Calculated properties

PBEsol predicts that the monoclinic Cu2SnS3(010) surface (Cc) (slab thickness = 11.4 Å) has an ionization potential (IP) of 4.95 eV. When Cu2SnS3 (Cc) is measured, the ionisation energy is 5.18 eV (powder, photoemission yield spectroscopy).

r2SCAN gives the (110) surface of WMoN (P2/m) (9.9 Å film) a work function φ of 4.05 eV.

PBE+D3(BJ) gives trigonal La2PI2 (P-3m1) a theoretical band gap of 0.00 eV.

PBEsol predicts that a (10-10)-oriented film of CrSb (with a thickness of about 10 Å) has a net magnetic moment μ of 1.51 Bohr magnetons per atom.

LDA predicts that phosphorus at the selenium position (PSe) (next to 3 Ga) in trigonal In3GaTe2Se2 (P3m1) (sublattice concentration 1/8) (remark: doubtful) has a total magnetic moment per cell of 0.215 Bohr magnetons and a largest on-site spin moment of 0.021 Bohr magnetons.

PBEsol gives a neutral zirconium vacancy defect (VZr) (site 2 of 2) in rhombohedral Zr4WC5 (R-3m) (30-atom supercell) a DOS within ~0.4 eV of EF of 0.394 states/eV per atom.

PBEsol gives the orthorhombic HfZrAs4(100) surface (Pmn21) (slab thickness = 7.3 Å) a work function φ of 4.52 eV.

LDA predicts that S substituting for N (site 4 of 4) in W3Mo5N8 (P-6m2) (4.17% S) has a DOS within ~0.4 eV of EF of 0.430 states/eV per atom.

SevenNet-0 (machine-learned potential) predicts that a neutral tellurium vacancy defect (VTe) (site 5 of 7) in trigonal GeBiSb3Te7 (P3m1) (pure-element reservoirs, 36-atom supercell) (remark: doubtful: it includes the strain energy of another functional's geometry) has a defect formation energy of 1.36 eV.

rev-vdW-DF2 gives a neutral N vacancy (site 1 of 2) in HfWN (P31m) (27-atom cell) a DOS within ~0.4 eV of EF of 0.413 states/eV per atom.

r2SCAN predicts that the tetragonal TiGeO4(001) surface (P-421m) (slab thickness = 5.9 Å) has a theoretical minimum direct energy gap of 3.360 eV.

MACE-MPA-0 (machine-learned potential) gives neutral antisite indium on the aluminum sublattice (InAl) (site 4 of 6) in monoclinic InAl6P7 (Cm) (pure-element reservoirs, 42-atom supercell) a defect formation energy of 0.92 eV.